monoclinic Ba₂InPaS₆ (P2₁/c, No. 14) by r2SCAN+rVV10 -> average volume per atom 26.4 A^3/atom
orthorhombic Nb₂Zn₂Al (Cmmm, No. 65) by r2SCAN -> mean Bader effective charge QB of Nb 0.39 e, mean Bader effective charge QB of Zn -0.63 e, mean Bader effective charge QB of Al 0.48 e
monoclinic C₁₀H₁₁MnO₃ (P2₁/m, No. 11) by r2SCAN+rVV10 -> average volume per atom 9.4 A^3/atom
hexagonal ZrBeSi (P6₃/mmc, No. 194) by r2SCAN -> unscreened intraband plasma energy 2.67 eV, first (lowest) plasmon energy 18.16 eV, αs (opaque sample) 46 %, luminous transmittance of a 10 nm thick film 23 %, width of the hyperbolic frequency range 0.00 eV, average imaginary part of the interband relative permittivity (800–2500 nm) 35
triclinic Ba₆Mg₁₁F₃₄ (P-1, No. 2) by r2SCAN -> energy above hull (E_hull) 2 meV per atom, atomization energy per atom 5.16 eV atom⁻¹, mass per unit volume 4.30 g/cm³
rhombohedral beryllium silicate (R-3, No. 148) by r2SCAN -> G 104 GPa, elastic modulus 264 GPa, negative ratio of transverse to axial strain 0.27, mass per unit volume 2.97 g/cm³, hydrostatic bulk modulus 191 GPa, universal anisotropy factor AU 0.19; vs experimental value: shear modulus = 98.9 GPa (phenacite, single crystal, 298 K, isotropic average), density = 3 g/cm³ (phenazite, 298 K), bulk modulus = 212.8 GPa (isotropic average of measured elastic constants)
RbK4CuAs2 (P63/mmc) by r2SCAN+rVV10 -> average Bader volume of Rb 30.2 Å3, average Bader volume of K 25.6 Å3, average Bader volume of Cu 26.2 Å3, average Bader volume of As 52.9 Å3
orthorhombic Sc₃Ti (Imm2, No. 44) by r2SCAN (remark: metallic, and in good metals electrons carry most of the heat) -> ratio of bulk modulus to shear modulus 1.79, longitudinal elastic wave velocity (vl) 5.77 km/s, speed of sound (transverse waves) 3.27 km/s, Debye-averaged speed of sound 3.63 km/s, θD 380 K, minimum lattice contribution to the thermal conductivity 0.85 W/m·K
tetragonal Pt₂ZnIn (P4/mmm, No. 123) by r2SCAN -> Pt 5d projected DOS at the Fermi level (states/eV per Pt atom) 0.31, Zn 3d projected DOS at the Fermi level (states/eV per Zn atom) 0.008, In 5s projected DOS at the Fermi level (states/eV per In atom) 0.046, In 5p projected DOS at the Fermi level (states/eV per In atom) 0.31
tetragonal VPd₁₄Zn (P4/mmm, No. 123) by r2SCAN -> shortest V–Pd bond length 2.70 angstrom, nearest-neighbour Pd–Pd distance 2.71 angstrom, shortest Pd–Zn bond length 2.72 angstrom
monoclinic CrCmOTe₂ (C2/m, No. 12) by r2SCAN -> magnitude of the Cm spin magnetic moment with spin-orbit coupling 6.21 μB
Rb3CeU2Se6 (C2/m) by r2SCAN+rVV10 -> magnetic moment 0.58 μB per atom
orthorhombic LaY₂Ir₂PtZn₃ (Amm2, No. 38) by r2SCAN -> La 5d projected DOS at the Fermi level (states/eV per La atom) 0.69, La 4f projected DOS at the Fermi level (states/eV per La atom) 0.096, Y 4d projected DOS at the Fermi level (states/eV per Y atom) 0.64, Ir 5d projected DOS at the Fermi level (states/eV per Ir atom) 0.31, Pt 5d projected DOS at the Fermi level (states/eV per Pt atom) 0.13, Zn 3d projected DOS at the Fermi level (states/eV per Zn atom) 0.008
triclinic C₂₀H₂₆MnN₄O₁₂S₂ (P-1, No. 2) by r2SCAN+rVV10 -> n-type DOS effective mass 13 m_0, CB effective density of states at 300 K 1.2e+21 cm⁻³, splitting between the lowest CB and the next like-spin CB 0.54 eV, energy of the opposite-spin conduction band minimum above the CBM 0.00 eV, mh* (DOS) 11 m_0, NV (300 K) 8.8e+20 cm⁻³
orthorhombic NbRhGe (Pnma, No. 62) by r2SCAN (remark: metallic, and in good metals electrons carry most of the heat) -> ratio of bulk modulus to shear modulus 2.24, longitudinal elastic wave velocity (vl) 6.05 km/s, speed of sound (transverse waves) 3.20 km/s, Debye-averaged speed of sound 3.58 km/s, θD 428 K, minimum lattice contribution to the thermal conductivity 1.1 W/m·K
La2MgIn (Pmmm) by r2SCAN -> 5p orbital population per In atom (occupied states) 2.2, centroid of the occupied In 5p PDOS (EF = 0) -1.35 eV